Computed values

| crystal | space group | system | experiment | method | remark | result |
|---|---|---|---|---|---|---|
| KPb2Cl5 | I4/mcm | - | KPb2Cl5 (P21/c): volume = 27.44 Å³/atom (diffraction) | r2SCAN+rVV10 | - | cell volume per atom 26.8 Å³/atom |
| Sr2GaGeN | P21/m | - | - | r2SCAN+rVV10 | - | heat of formation -0.84 eV/atom |
| RaCd2As2 | I4/mmm | - | - | r2SCAN+rVV10 | - | net spin moment 0.00 μB/atom |
| Rb2P2S6 | Immm | element: Rb | - | PBEsol, harmonic | - | lowest optical phonon frequency at Γ (PBEsol, negative if imaginary) 43 cm-1; GGA-PBEsol frequency of the top Gamma-point phonon excluding the LO shift 653 cm-1; lowest cell-doubling zone-boundary phonon frequency from PBEsol (imaginary frequencies given as negative) 6 cm-1; PBEsol minimum phonon frequency ω_min (negative if imaginary, otherwise set to 0) 0 cm-1; ω_max (PBEsol phonons) 680 cm-1; centroid of the PBEsol phonon density of states 221 cm-1 |
| Re3B | C2/m | - | Re3B (orthorhombic, Cmcm): density = 19.36 g/cm³ (theoretical density from lattice) | DFT (r2SCAN) | - | volumetric mass density 19.15 g/cc; E_coh 7.43 eV/atom; N(EF) 0.504 per eV per atom |
| K3V3O6(AsO4)2 | P31m | - | - | DFT (r2SCAN) | - | electronic contribution to the dielectric constant 3.58; minimum optical vibrational frequency -25 cm-1; highest zone-centre vibrational frequency including the LO shift 1058 cm-1; Pekar factor 1/ε∞ − 1/ε_0 0.207 |
| Sr2PdSiC6 | P-6m2 | - | - | DFT-PBEsol | - | cell volume per atom 14.6 Å³/atom |
| NbWO2Cl4 | Cm | - | - | r2SCAN+rVV10 | - | heat of formation -1.84 eV/atom |
| Zn3Ge2Te5 | P3m1 | - | - | r2SCAN+rVV10 | - | cell volume per atom 27.8 Å³/atom |
| Nd2Ti2O7 | P-1 | - | - | DFT (r2SCAN) | 4f moments left out | net spin moment 0.00 μB/atom |
| NaLiNb2O6 | Pc | - | - | evGW0 from r2SCAN | - | Eg^dir (evGW₀) 5.21 eV |
| BeHfF6 | P1 | - | - | PBEsol, harmonic | - | PBEsol frequency of the lowest zone-center optical mode (imaginary given as negative) 101 cm-1; GGA-PBEsol frequency of the top Gamma-point phonon excluding the LO shift 784 cm-1; lowest cell-doubling zone-boundary phonon frequency from PBEsol (imaginary frequencies given as negative) 32 cm-1; PBEsol minimum phonon frequency ω_min (negative if imaginary, otherwise set to 0) 0 cm-1; ω_max (PBEsol phonons) 907 cm-1; centroid of the PBEsol phonon density of states 349 cm-1 |
| SmSF | P4/nmm | - | - | DFT-PBEsol | - | f-electron excitation energy to the unoccupied bands in the Hubbard-I approximation 7.5 eV |
| ordered Na3Hg0.5Cd0.5 | Fm-3m | - | - | DFT (r2SCAN) | - | calculated band gap 0.00 eV |
| Ca2Pt3Zn | R-3m | - | - | DFT (r2SCAN) | - | volumetric mass density 11.02 g/cc; E_coh 4.76 eV/atom; N(EF) 0.296 per eV per atom |
| PtTe | R-3m | - | - | DFT (r2SCAN) | - | heat of formation -0.38 eV/atom |